Calculated properties

We ran vdW-DF2 on neutral V_S in KCuS (space group P63/mmc) (24 atoms per supercell) and found that its computed widest gap near the Fermi level is 0.827 eV and its computed gap between filled and empty levels is 0.827 eV.

We ran HSE06 hybrid DFT on Se_Ge in lithium niobate-type zinc metagermanate (1 in every 8 substituted) and found that its computed widest gap near the Fermi level is 3.212 eV and its computed gap between filled and empty levels is 3.212 eV.

We ran HSE06 hybrid DFT on Pb_In in InSnGaF6 (space group P3) (with 16.7% lead) and found that its computed widest gap near the Fermi level is 3.616 eV and its computed gap between filled and empty levels is 0.000 eV.

When TeS (space group P1) is calculated with DFT-LDA (remark: doubtful: it relaxed to a cell whose proportions differ from the given one's by over 8%), the computed widest gap near the Fermi level is 0.496 eV and the computed gap between filled and empty levels is 0.496 eV.

When neutral Ga_Al (site 1 of 2) in ordered Ga0.25Al0.75Sb (space group Pmm2) (32 atoms per supercell) is calculated with DFT (PBEsol), the computed widest gap near the Fermi level is 0.714 eV and the computed gap between filled and empty levels is 0.714 eV.

When V substituting for Ge in Tl2GeSe3 (space group P-1) (1 in 6) is calculated with HSE06 hybrid DFT, the computed widest gap near the Fermi level is 1.853 eV, the computed gap between filled and empty levels is 1.853 eV, the net spin moment of the cell is 1 μB and the largest spin moment on one atom is 1.181 μB. When undoped Tl2GeSe3 (triclinic, P-1) is measured, the band gap is 1.7 eV.

When RbSe (space group P31m) is calculated with r2SCAN meta-GGA, the computed widest gap near the Fermi level is 1.234 eV and the computed gap between filled and empty levels is 1.234 eV.

We ran revTPSS on Se substituting for O (site 2 of 3) in BaWO4 (space group P21/m) (1 in 16) and found that its computed widest gap near the Fermi level is 2.256 eV and its computed gap between filled and empty levels is 2.256 eV.

We ran r2SCAN0 on zinc blende beryllium telluride and found that its computed widest gap near the Fermi level is 3.701 eV and its computed gap between filled and empty levels is 3.701 eV. When it is measured, the band gap is 2.8 eV.

We ran SOGGA on a neutral Ga vacancy (next to 1 As and 3 P) in Ga5NP2As2 (space group Imm2) (30-atom cell) and found that its computed widest gap near the Fermi level is 0.631 eV and its computed gap between filled and empty levels is 0.000 eV.

We ran HSE06+D3(BJ) on N_S (site 6 of 8) in ordered HfS1.6Se0.4 (space group P3m1) (1 in every 24 substituted) (remark: doubtful) and found that its computed widest gap near the Fermi level is 0.811 eV. In experiments on undoped HfS1.6Se0.4 (alloy, P-3m1), the band gap is 1.73 eV (300 K, optical absorption edge).

When neutral V_Sc (site 3 of 3) in ordered YSc1.5In0.5N3 (space group C2) (36 atoms per supercell) is calculated with DFT (PBEsol), the computed widest gap near the Fermi level is 1.142 eV and the computed gap between filled and empty levels is 0.000 eV.